{"compound": "tetragonal La₂Ir₃CuGa₄", "space_group": "P-4m2, tetragonal", "system": "+2% isotropic strain within the (110) plane", "method": "PET-OMAD-S (machine-learned potential)", "V/N [Å^3/atom]": 19}
{"compound": "orthorhombic Hg₄SnSe₂Te₃", "space_group": "Imm2, orthorhombic", "method": "PET-OMAD-S (machine-learned potential)", "V/N [Å^3/atom]": 26}
{"compound": "cubic V₆RuPd", "space_group": "Pm-3, cubic", "method": "MACE-MPA-0 (machine-learned potential)", "V/N [Å^3/atom]": 13}
{"compound": "trigonal Nb₂MoReSe₈", "space_group": "P3m1, trigonal", "system": "-3% isotropic strain within the (0001) plane", "method": "HSE06", "calculated E_gap [eV]": 0.0}
{"compound": "V2WO8", "space_group": "Cmm2", "system": "-0.5% biaxial strain in the (001) plane", "method": "MACE-MPA-0 (machine-learned potential)", "E_strain [meV atom⁻¹]": 0.742, "mean in-plane stress σ_∥ (positive = tensile) [GPa]": -1.760}
{"compound": "hexagonal Gd₂O₂S", "system": "+2.25% isotropic strain within the (11-20) plane", "method": "r2SCAN", "magnetic moment per atom [μB/atom]": 2.8}
{"compound": "tetragonal ZrNbCoSi₂", "space_group": "I-4m2, tetragonal", "method": "PBEsol", "V/N [Å^3/atom]": 16}
{"compound": "hexagonal Sc₅BSn₃", "space_group": "P6₃/mcm, hexagonal", "method": "r2SCAN", "density of states N(E) averaged over approximately E_F ± 0.4 eV [states/eV per atom]": 0.703}
{"compound": "orthorhombic MnGaSi", "space_group": "Pnma, orthorhombic", "method": "PBEsol", "V/N [Å^3/atom]": 12}
{"compound": "cubic NbMoRuCu", "space_group": "F-43m, cubic", "method": "PBEsol", "V/N [Å^3/atom]": 14}
{"compound": "monoclinic Ti₃SnO₈", "space_group": "P2, monoclinic", "system": "+0.75% strain applied along the [100] axis", "method": "r2SCAN", "longest Ti bond length in the first coordination shell [Å]": 2.154, "mean transverse strain ε_trans [%]": -0.277}
{"compound": "tetragonal CaPt₂Al", "space_group": "P4/mmm, tetragonal", "method": "r2SCAN", "elastic stiffness constant C33 [GPa]": 228.8, "elastic stiffness constant C44 [GPa]": 61.19, "ν_VRH": 0.327, "longitudinal wave velocity of the polycrystalline aggregate [km s⁻¹]": 4.151, "transverse elastic wave velocity in the polycrystal [km s⁻¹]": 2.103, "Debye temperature from elastic wave velocities [K]": 272.8}
{"compound": "tetragonal MnS₂", "space_group": "P4₂/mnm, tetragonal", "experiment": "MnS2 (Pa-3): ordered moment 5 μB (for Mn, 4.2 K)", "method": "LDA", "density of states N(E) averaged over approximately E_F ± 0.2 eV [states/eV per atom]": 0.776, "maximum atom-resolved spin moment [Bohr magnetons]": 1.535}
{"compound": "monoclinic Rb₃NbCO₈", "space_group": "Cm, monoclinic", "method": "DD-r2SCANH", "calculated E_gap [eV]": 8.1}
{"compound": "Ni3Ag3Ga2", "space_group": "Pmmm", "method": "MACE-MPA-0 (machine-learned potential)", "lowest zone-center optical phonon frequency (negative if imaginary) [cm^-1]": 50.34}
{"compound": "VGe2", "space_group": "P6222", "method": "HSE06", "density of states N(E) averaged over approximately E_F ± 0.2 eV [states/eV per atom]": 0.434}
{"compound": "orthorhombic CsCa₂BiO₅", "space_group": "Immm, orthorhombic", "method": "LDA", "remark": "doubtful", "m_h* (harmonic average over directions) [mₑ]": 1.797}
{"compound": "FeBr3", "space_group": "R-3", "method": "r2SCAN", "remark": "not the ground state", "magnetic moment per atom [μB/atom]": 1.2}
{"compound": "trigonal CoPd", "space_group": "P3m1, trigonal", "experiment": "CoPd (alloy, Fm-3m): ordered moment 2 μB (for Co, neutron diffuse scattering)", "method": "TM", "density of states N(E) averaged over approximately E_F ± 0.2 eV [states/eV per atom]": 0.861, "mean Fermi velocity ⟨v_F⟩ [10⁵ m/s]": 3.633, "spin polarisation near the Fermi level [%]": -59.05, "maximum atom-resolved spin moment [Bohr magnetons]": 1.875}
{"compound": "monoclinic Hf₂PdSi₂", "space_group": "C2/m, monoclinic", "method": "r2SCAN", "Debye temperature from elastic wave velocities [K]": 375.9}
{"compound": "trigonal OsF₆", "space_group": "P-31m, trigonal", "experiment": "OsF6 (Pnma): volume 14.16 Å³/atom (diffraction)", "method": "r2SCAN+D3(BJ)", "V/N [Å^3/atom]": 13}
{"compound": "hexagonal VFeCo₆", "space_group": "P-6m2, hexagonal", "method": "rVV10", "remark": "doubtful", "V/N [Å^3/atom]": 11}
{"compound": "monoclinic Pb₃Sn₂BeTe₆", "space_group": "C2/m, monoclinic", "method": "PBEsol", "heat of formation [eV/atom]": -0.2}
{"compound": "triclinic CuFeCl₃Br", "space_group": "P1, triclinic", "method": "HSE06", "heat of formation [eV/atom]": -0.9}